Simulation summary

At the evGW0@PBEsol level, 2H-AgInO2 in P63/mmc shows a theoretical min. direct gap of 2.375 eV. In the lab, AgInO2 (3-layer polytype, R-3m) shows a smallest direct gap of 3.0 eV (powder, diffuse reflectance). According to evGW0@PBEsol, trigonal AlGeO₃ in P3̄1m, no. 162 (at a pressure of 10 GPa) has a theoretical min. direct gap of 7.005 eV. At the HSE06 hybrid DFT level, trigonal Pb₂GeSe₂Te in P3m1, no. 156 (keeping the Pb₂SnSe₂Te lattice) shows a theoretical min. direct gap of 1.141 eV. According to HSE06+D3(BJ), trigonal W₄S₃Se₅ in P3m1, no. 156 (-1.2% (0001) biaxial strain) has a theoretical min. direct gap of 1.341 eV. According to r2SCAN meta-GGA, AgGaSe2 in P-4m2 has a theoretical min. direct gap of 0.327 eV. As measured, AgGaSe2 (I-42d) has a band gap of 1.83 eV. According to B3PW91, CsY2TlTe4 in P-6m2 has a theoretical min. direct gap of 3.037 eV. According to DD-RSH-CAM, Cd2Zn3O5 in Cm (-1.2% uniaxial strain along [100]) has a theoretical min. direct gap of 2.433 eV. Experiment gives Cd0.4Zn0.6O (alloy, wurtzite, P63mc) an optical gap of 2.95 eV (direct, electrodeposited polycrystalline film, optical transmission). According to HSE06+D3(BJ), orthorhombic CdSn₃O₄ in Amm2, no. 38 (+1% (001) biaxial strain) (remark: doubtful) has a theoretical min. direct gap of 1.907 eV. At the HSE06 hybrid DFT level, orthorhombic strontium orthogermanate in Ama2, no. 40 (-1% (010) biaxial strain) shows a theoretical min. direct gap of 4.946 eV. According to DFT-LDA, InAlN2 in P3m1 (+0.5% biaxial strain in the (11-20) plane) has a theoretical min. direct gap of 0.917 eV. In experiments on Al0.5In0.5N (alloy, wurtzite, P63mc), the optical gap is 2.56 eV (film, sputtered on sapphire, degenerate n-type 10^20-10^21 cm-3, Burstein-Moss shifted). According to HSE06 hybrid DFT, tetragonal barium molybdate (+2.4% axial strain along [100] at fixed cross-section) has a theoretical min. direct gap of 5.555 eV. In the lab, unstrained BaMoO4 (scheelite, I41/a) shows an optical gap of 4.5 eV (powder, ball-milled 5 h at 500 rpm, crystallite size 24 nm, UV-Vis absorption). According to evGW0@r2SCAN, trigonal ScAlN₂ in P3m1, no. 156 (at a pressure of 5 GPa) has a theoretical min. direct gap of 4.956 eV. According to B3PW91, SrPdO3 in C2/m (+2% biaxial strain in the (010) plane) has a theoretical min. direct gap of 3.544 eV. At the HSE06 hybrid DFT level, monoclinic ScInGa₂N₄ in P2/m, no. 10 (+3% strain applied along the [001] axis) shows a theoretical min. direct gap of 1.911 eV. At the r2SCAN meta-GGA level, SnTl2Se2O8 in R-3m shows a theoretical min. direct gap of 3.599 eV. According to HSE06 hybrid DFT, Cd3SnSeTe3 in R3m has a theoretical min. direct gap of 1.413 eV. According to DSH, trigonal Ga₂AlP₂As in P3m1, no. 156 (+1.2% (0001) biaxial strain) has a theoretical min. direct gap of 2.276 eV. According to HSE06 hybrid DFT, SnTiO3 in P21/m has a theoretical min. direct gap of 3.240 eV. At the HSE06 hybrid DFT level, hexagonal lithium peroxide in P6̄2m, no. 189 (+3% strain applied along the [11̄00] axis) shows a theoretical min. direct gap of 5.085 eV. In experiments on unstrained LiO (P63/mmc), the optical gap is 3.0 eV (powder, 295 K, UV/Vis diffuse reflectance). At the PBEsol+SOC level, vacancy-ordered double perovskite Rb2SnCl6 in Fm-3m shows a theoretical min. direct gap of 2.423 eV. When Rb2SnCl6 (Fm-3m) is measured, the optical gap is 4.42 eV (powder, diffuse reflectance). According to HSE06 hybrid DFT, trigonal GaAl₃N₂P₂ in P3m1, no. 156 (+4.5% (0001) biaxial strain, out-of-plane dimension fixed) has a theoretical min. direct gap of 0.318 eV, an energy relative to the unstrained structure of 47.09 meV/atom and a mean in-plane stress (negative in compression) of 10.00 GPa. According to HSE06 hybrid DFT, triclinic Cs₂Sb₂STe₂Se in P1, no. 1 has a theoretical min. direct gap of 2.087 eV. According to HSE06+D3(BJ), rhombohedral AsSb₃Se₂Te₄ in R3m, no. 160 has a theoretical min. direct gap of 0.358 eV. According to r2SCAN meta-GGA, hexagonal NaGeSb in P6₃mc, no. 186 (-1% (0001) biaxial strain) has a theoretical min. direct gap of 0.990 eV.